How well do first-principles methods describe C2H7AsO2 (C2/c)?

Volume. Calculations give 9.29 Å³/atom with r2SCAN+rVV10. Experiment gives 9.77 Å³/atom (200 K, diffraction).